monoclinic ordered Ge₀.₆Si₀.₄ (Cm) | DFT-PBEsol | lattice parameter along the a axis: 6.838 angstrom | unit cell dimension b: 3.950 angstrom | lattice constant c: 16.25 angstrom
vacancy-ordered double perovskite PtCs₂I₆, (111) slab, film 19.5 angstroms in thickness | HSE06@PBE | calculated min. direct gap: 1.458 eV; vs measured: bulk PtCs2I6 (Fm-3m): optical gap 1.3 eV (powder, UV-vis-NIR with integrating sphere)
orthorhombic ordered AlP₀.₈Sb₀.₂ (Imm2) | DFT-PBE | calculated electronic band gap: 0.58 eV
hexagonal Nb₂TaN₃ (P6̄2m), (101̄0) slab, film 8.9 angstroms in thickness | r2SCAN+rVV10 | workfunction: 4.08 eV
HgAs2O6 (P-31m) | SevenNet-l3i5+D3(BJ) (machine-learned potential) | atomic volume: 11.8 Å^3/atom; vs measured: volume 11.28 Å³/atom (293 K, diffraction)
rhombohedral AlFeLa₂O₆ (R3̄), (112̄0) slab, film 5.5 angstroms in thickness | DFT-PBE (remark: not the ground state) | magnetic moment per atom: 0.50 μB/atom
rhombohedral ordered In₀.₅Ga₀.₅Se (R3m), mercury-for-gallium substitution (Hg_Ga), sublattice concentration 1/7 | PBE+D3(BJ) | ΔE_sub: 1.00 eV
ScZnAlO4 (R3m), (11-20) surface, 6.5 Å film | DFT-PBEsol | IP: 5.39 eV
Sb2O3 (Pccn), (001) surface, 8.1 Å film | DFT-PBEsol | surface formation energy: 0.76 J m⁻²
3R-TaS₂ (R3m) | MS2 (remark: doubtful: it includes the strain energy of another functional's geometry) | formation energy per atom: -1.11 eV per atom; vs measured: TaS2 (phase not stated): formation enthalpy -84.6 kcal/mol, or -1.22 eV/atom (298 K)
trigonal GaAl₂P₂As (P3m1), neutral aluminum-site vacancy (V_Al) (next to 4 P), vs. pure elements, 24 atoms/cell | DFT-PBE | formation energy: 4.51 eV
PdSe2 (Pa-3), (111) surface, 7.2 Å film | DFT-PBE | average DOS within approximately ±0.2 eV of the Fermi level: 0.676 states/eV per atom
rhombohedral RuSc₂LaO₆ (R3), phosphorus-for-oxygen substitution (P_O) (3-fold site), sublattice concentration 1/24 | DFT-r2SCAN (remark: doubtful: it includes the strain energy of another functional's geometry) | ΔE_sub: 4.23 eV
trigonal ordered In₀.₅Al₀.₅As₀.₅P₀.₅ (P3m1), neutral interstitial phosphorus (Pᵢ), vs. pure elements, 36 atoms/cell | revTPSS (remark: doubtful: it includes the strain energy of another functional's geometry) | formation energy: 2.47 eV
monoclinic Mo₅Nb₂Ti (Cm), -2.4% biaxial strain in the (001) plane, indexed on the ordered cell | DFT-PBE | average DOS within approximately ±0.4 eV of the Fermi level: 0.699 states/eV per atom
Ge2SSe (Pmc21), sheet, 1 layer | DFT-PBEsol | IP: 4.75 eV; vs measured: Ge2SSe (alloy, Pnma): ionisation energy 5.6 eV (XPS)
monoclinic BiSbSTe₂ (C2/m), freestanding sheet, 2-layer stack | PBE0@PBE | calculated min. direct gap: 1.301 eV
trigonal PbGe₁₁ (P3m1), aluminum-for-lead substitution (Al_Pb), sublattice concentration 1/4 | DFT-PBEsol | average DOS within approximately ±0.4 eV of the Fermi level: 0.105 states/eV per atom
tetragonal SnNi₂LaSi (I4mm) | DFT-r2SCAN | average DOS within approximately ±0.2 eV of the Fermi level: 0.719 states/eV per atom
hexagonal ordered Sn₀.₅Ge₀.₅ (P6₃/mmc), (112̄0) slab, film 8.2 angstroms in thickness | DFT-r2SCAN | average DOS within approximately ±0.2 eV of the Fermi level: 0.537 states/eV per atom
monoclinic SnVS₄ (P2/m), freestanding sheet, 1L | PBE+D3(BJ) | calculated electronic band gap: 0.00 eV
rhombohedral CdK₄AsP (R3m) | DFT-r2SCAN | formation energy per atom: -0.51 eV per atom
rhombohedral ordered In₀.₅Ga₀.₅As₀.₅Sb₀.₅ (R3m), tin-for-gallium substitution (Sn_Ga), sublattice concentration 1/7 | PET-OMAD-S (machine-learned potential) | ΔE_sub: 0.39 eV
trigonal ordered Ta₀.₅Nb₀.₅N (P3̄m1) | SevenNet-l3i5 (machine-learned potential) | formation energy per atom: -0.96 eV per atom
rhombohedral ordered HfNCl₀.₅Br₀.₅ (R3m) | MACE-MPA-0+D3(BJ) (machine-learned potential) | C44: 11.96 GPa | Poisson's ratio (Voigt–Reuss–Hill average): 0.299
tetragonal Ni₂SrAs₂ (I4/mmm), neutral interstitial arsenic (Asᵢ), 25-atom supercell, +1.2% in-plane biaxial strain, (001)-oriented in the ordered crystal's frame, pure-element reservoirs | DFT-PBE | formation energy: 2.43 eV
monoclinic ordered NaO₃I₀.₅Br₀.₅ (P2₁) | DFT-PBEsol | harmonic mean of the directional hole effective masses: 2.485 m₀ | mixing energy relative to NaO₃Br and NaO₃I in the P213 structure: 5.560 meV per atom
wurtzite CdTe, (101̄0) slab, film 8.1 angstroms in thickness | DFT-PBE | mean nearest-neighbour (NN) spacing: 2.792 angstrom | geometric slab thickness excluding atomic radii: 5.954 angstrom | shortest nearest-neighbor distance: 2.745 angstrom
orthorhombic SnTiS₄ (Imma), (110) slab, film 7.5 angstroms in thickness | DFT (LDA) | IP: 6.28 eV
tetragonal TaHf₂C₃ (I4/mmm), (001) slab, film 6.8 angstroms in thickness | DFT-PBEsol | surface formation energy: 1.94 J m⁻²
orthorhombic Ti₂HfC₃ (Immm) | SevenNet-0 (machine-learned potential) | polycrystalline shear wave velocity: 4.248 km s⁻¹ | ΘD (elastic): 630.8 K
rhombohedral ordered InSe₀.₂₅S₀.₇₅ (R3m) | PBE+D3(BJ) | calculated electronic band gap: 0.55 eV